DFT results

PBEsol run on RbCa2BO3Br2 in R32 finished: volume = 28.9 Å³/atom
HSE06 run on LaAuO3 in #167 finished: volume = 13.8 Å³/atom [experimental value: LaAuO3 (Pbcm): volume = 15.02 Å³/atom (diffraction)]
PBEsol run on Mg5AsP7 in #8 finished: volume = 18.3 Å³/atom
r2SCAN+rVV10 run on Na2NiZnO4 in #10, -1.2% axial strain in the [100] direction finished: volume = 9.9 Å³/atom